Calculated properties

NbAuLi (Cmme), at p = 12 GPa by PBEsol (remark: without LO-TO splitting) -> top optical phonon 508 cm⁻¹
Na2CdGeS4 (I-42m) by DD-RSH-CAM -> calculated band gap 4.1 eV
ZrS2 (P6_3mc) by rev-vdW-DF2 -> calculated band gap 0.9 eV [lab value: ZrS2 (phase not stated): band gap = 1.68 eV (indirect)]
Ag3ScCl6 (R-3) by MACE-MPA-0 (machine-learned potential) -> energy of formation -1.2 eV per atom
NaSnH (Ama2) by HSE06 (remark: without LO-TO splitting) -> top optical phonon 1439 cm⁻¹
cubic Pt3Al, -0.8% (110) biaxial strain by HSE06 (remark: without LO-TO splitting) -> top optical phonon 224 cm⁻¹
CsGaSbH (P3m1) by r2SCAN (remark: doubtful) -> hole mass (harmonic mean over directions) 0.131 m_e
Cd2Zn3S3Te2 (R3m) by Stillinger-Weber (force field) (remark: without LO-TO splitting) -> top optical phonon 436 cm⁻¹
Al2SSe2 (I4_1md) by r2SCAN0 -> calculated band gap 4.5 eV
Na2O (Pnma) by HSE06+BSE -> refractive index at 589 nm with excitons 2.087
RbK3Na2P2 (P3m1) by PBEsol -> volume 31 Å³ per atom
Hf6CNO (P312), -4.5% strain along [1-100], no Poisson relaxation by MS-B86bl -> density of states within about 0.2 eV of the Fermi level 0.653 states/eV per atom
TeS2 (R-3m) by M08-HX -> calculated smallest direct gap 2.941 eV
MoWB (Cmcm), in the unit cell of NbWB by TM -> density of states within about 0.2 eV of the Fermi level 0.438 states/eV per atom
GaAlAsSb (P3m1) by r2SCAN -> lattice constant a 4.163 Å, lattice constant c 6.881 Å, density 4.717 g/cm³, mean distance to the nearest neighbour 2.514 Å, shortest distance from Sb to its first shell of neighbours 2.598 Å, longest distance from Sb to its first shell of neighbours 2.682 Å
3C-SiC (F-43m), +1.5% shear strain between [110] and [001] by PBEsol -> energy relative to the unstrained cell 1.770 meV/atom, shear stress 3.656 GPa
SrPbSn2O6 (R3), +1.6% uniaxial strain along [0001] by PBEsol -> energy relative to the unstrained cell 0.814 meV/atom, uniaxial stress, positive in tension 1.071 GPa
YSH (P-6m2), +1.6% (11-20) biaxial strain, out-of-plane dimension fixed by HSE06 -> calculated smallest direct gap 3.042 eV
RuCuAl (P-3m1) by PBEsol (remark: without LO-TO splitting) -> top optical phonon 360 cm⁻¹
Li3Te2 (P-3m1) by HISS -> density of states within about 0.2 eV of the Fermi level 0.482 states/eV per atom
MgCd2Hg2Te5 (R3m), +2% (0001) biaxial strain, out-of-plane dimension fixed by PET-OMat-S+D3(BJ) (machine-learned potential) -> energy relative to the unstrained cell 7.540 meV/atom, mean in-plane stress, positive in tension 1.665 GPa
SnSi (F-43m) by PBEsol -> volume 27 Å³ per atom
chalcopyrite NaPN2 (I-42d) by PBEsol -> density 3.148 g/cm³, mean distance to the nearest neighbour 1.833 Å, lattice constant a 4.966 Å, lattice constant c 7.011 Å, mean distance from the Na site to its 4 nearest neighbours 2.399 Å [lab value: a = 4.972, c = 6.976 Å (diffraction)]
CdCN2 (R-3m) by r2SCAN+D3(BJ) -> static permittivity 11